Computed values

When MoReS2Se2 (P3m1) is calculated with LDA, the electronic density of states near the Fermi level (within about 0.2 eV) is 0.472 states/eV per atom.
We ran SevenNet-l3i5 (machine-learned potential) on InCuS2 (R-3m) and found that its lowest optical-branch frequency at the BZ center (negative for an imaginary mode) is 39.24 cm^-1.
We ran PBE+D3(BJ) on H4MgZnO4 (C2/m) (at the lattice parameters of H4MgCdO4) and found that its average nearest-neighbor distance is 1.213 Å and its mean distance between the zinc site and the 6 closest atoms is 2.202 Å.
We ran PBEsol on cubic CoSrO3 ((001)-plane biaxial strain: -2%) and found that its electronic density of states near the Fermi level (within about 0.2 eV) is 0.650 states/eV per atom, its spin polarization near the Fermi level is -74.93 %, its largest atomic spin magnetic moment is 1.818 Bohr magnetons, its elastic strain energy is 5.685 meV/atom and its average in-plane stress (tensile positive) is -4.639 GPa. Experimentally, CoSrO3 (cubic perovskite, Pm-3m) has an ordered moment of 2.5 μB (single crystal, for Co, high-pressure synthesis).
When AlNi3 (P6_3/mmc) is calculated with revPBE, the electronic density of states near the Fermi level (within about 0.2 eV) is 0.955 states/eV per atom, the spin polarization near the Fermi level is -45.77 % and the largest atomic spin magnetic moment is 0.191 Bohr magnetons. When AlNi3 (cubic Cu3Au type (L1_2), Pm-3m) is measured, the ordered moment is 0.075 μB (for Ni, magnetisation).
When ZnS (P6_3mc) is calculated with r²SCAN, the volume per atom is 19.6 Å^3/atom. In the lab, it shows a volume of 19.78 Å³/atom (16-layer polytype, diffraction).
We ran PBEsol on MnPtCo2 (Pmmm) (remark: not the ground state; doubtful) and found that its net spin moment is 0.84 μB per atom.
When 1T-HfSe2 (P-3m1) (+3.6% shear strain between [11-20] and [0001]) is calculated with GW (G0W0@PBE), the calculated minimum vertical band gap is 1.992 eV. Experiment gives unstrained HfSe2 (1T, P-3m1) a smallest direct gap of 2.02 eV (reflectivity).
We ran PBE on VSi (Amm2) and found that its electronic density of states near the Fermi level (within about 0.4 eV) is 0.639 states/eV per atom and its energy relative to the Cmmm phase is -33.59 meV/atom.
When C14 Fe2Sc (non-spin-polarized) is calculated with PBE, the electronic density of states near the Fermi level (within about 0.4 eV) is 1.502 states/eV per atom.
We ran HSE06@PBE on Ca3NCl3 (Pm-3m) and found that its calculated minimum vertical band gap is 2.767 eV.
We ran WC on CsCl-type ZnTi (remark: without LO-TO splitting) and found that its highest-frequency Γ mode without LO–TO splitting is 230 cm^-1.
We ran PBEsol on KAgO (I4/mmm) and found that its volume per atom is 21.6 Å^3/atom. In the lab, it shows a volume of 22.40 Å³/atom (diffraction).
We ran LDA on Ni4Pt3 (Cm) (magnetic ordering: ferromagnetic) and found that its net spin moment is 0.53 μB per atom.
We ran PBEsol on WMoN2 (P3m1) (at 4 GPa) and found that its calculated band gap is 0.00 eV.
When Hf2NS (P4/mmm) is calculated with MS2, the electronic density of states near the Fermi level (within about 0.2 eV) is 0.480 states/eV per atom and the mean carrier speed at the Fermi energy is 8.481 10⁵ m/s.